First-principles data

According to PBEsol, monoclinic ordered MnSe0.5Te0.5 (Cm) ((010) biaxial strain, ε = +2%) has a magnetic moment of 0.00 μ_B/atom.
At the PBE+U level, orthorhombic Y2MnAsO7 (Imma) shows a magnetic moment of 0.36 μ_B/atom.
At the RPBE level, orthorhombic TiRuO4 (Cmmm) ((100) biaxial strain, ε = +3%) shows a magnetic moment of 0.28 μ_B/atom.
According to r2SCAN, rhombohedral Hf2CSi (R-3m) (under an applied pressure of 2 GPa) has a near-Fermi-level density of states (DOS, window half-width ≈ 0.2 eV) of 0.330 states/eV per atom.
At the PBEsol level, Si7C (P-43m) (-4.5% biaxial strain in the (001) plane, other dimensions held) shows a calculated bandgap energy of 0.00 eV.
At the r²SCAN+rVV10 level, hexagonal VSn2 (P6422) shows a magnetic moment of 0.33 μ_B/atom.
At the r2SCAN level, orthorhombic Ga5P2As2Sb (Imm2) shows a frequency of the lowest Γ-point optical mode (negative values denote imaginary frequencies) of 52.53 cm⁻¹.
According to GFN1-xTB (tight binding), a sheet of W2S3Se has a calculated bandgap energy of 2.14 eV.
According to PBEsol, orthorhombic RuCoIrPtSi8 (Pmm2) ((001) biaxial strain, ε = +2.4%) has an a-axis length of 3.947 Å, a b lattice parameter of 6.074 Å, a length of lattice vector c of 7.396 Å, a ρ of 7.231 g/cm3, an average nearest-neighbour interatomic distance of 2.374 Å and a minimum distance from Pt to its nearest neighbors of 2.497 Å.
According to r2SCAN, trigonal Ti4In2BO (P-3m1) has a DOS(EF) of 0.543 states/eV per atom.
According to HSE06, a two-dimensional (2D) nanosheet of FeTe (same cell size and shape as FeSe) has a calculated bandgap energy of 0.00 eV.
According to PBE+U, Gd3InO6 (R-3) has an a-axis length of 9.751 Å and a length of lattice vector c of 11.29 Å.
According to PBEsol, HfSnGeSi3N8 (Pm) (at 6 GPa) (remark: doubtful) has a directional harmonic mean hole mass ⟨1/mh*⟩⁻¹ of 1.443 m0.
At the PW91 level, hexagonal Co2MoVSb4 (P-6m2) shows a V/N of 18.8 Å^3/atom.
According to SevenNet-l3i5 (machine-learned potential), orthorhombic Pt3Ag3SnSb (Pmm2) has a formation energy of -0.16 eV atom⁻¹.
At the PET-OMat-S (machine-learned potential) level, rhombohedral FeNi4S8 (R-3m) shows a frequency of the lowest Γ-point optical mode (negative values denote imaginary frequencies) of 69.37 cm⁻¹.
At the WC level, tetragonal Fe2As (P4/nmm) shows a near-Fermi-level density of states (DOS, window half-width ≈ 0.2 eV) of 0.992 states/eV per atom, an electron spin polarization in an energy window around EF of -73.04 % and a highest spin moment of any atom of 2.228 Bohr magnetons. Experimentally, it has an ordered moment of 1.28 μB (Cu2Sb type, for Fe, site M(I)).
According to r2SCAN, rhombohedral In5Bi (R-3m) has a near-Fermi-level density of states (DOS, window half-width ≈ 0.2 eV) of 0.271 states/eV per atom.
According to PBEsol, La2ZnPbO6 (P4/mmm) has a formation energy of -2.09 eV atom⁻¹.
At the PBEsol level, tetragonal ordered AlAs0.8Sb0.2 (I-4m2) ((001) biaxial strain, ε = -1%) shows an E(ε) − E(0) of 1.584 meV/atom and an average of the two in-plane principal stresses (tension taken as positive) of -1.037 GPa.
At the PBEsol level, cubic ScB12 ((110) biaxial strain, ε = -2.25%) shows a ρ of 3.010 g/cm3, an average nearest-neighbour interatomic distance of 1.740 Å, a minimum distance from B to its nearest neighbors of 1.636 Å, a maximum first-shell bond length around boron of 1.763 Å and a strain perpendicular to the (110) plane of 0.785 %. In experiments on unstrained ScB12 (cubic, Fm-3m), the density is 2.836 g/cm³ (X-ray density).
At the PET-OMat-S (machine-learned potential) level, rhombohedral KYS2 (R-3m) ((0001) biaxial strain, ε = -1.5%) shows a V/N of 25.6 Å^3/atom. Measurements on unstrained KYS2 (R-3m) find a volume of 25.54 Å³/atom (293 K, diffraction).
According to PET-OMAD-S (machine-learned potential), monoclinic MgZnSi2O6 (Cm) ((100) biaxial strain, ε = +1.5%) has an E(ε) − E(0) of 4.112 meV/atom and an average of the two in-plane principal stresses (tension taken as positive) of 4.337 GPa.
At the PBE level, AgAlSSe (Cc) (-0.75% biaxial strain in the (010) plane) shows a maximum first-shell bond length around silver of 2.708 Å and a strain perpendicular to the (010) plane of 0.709 %.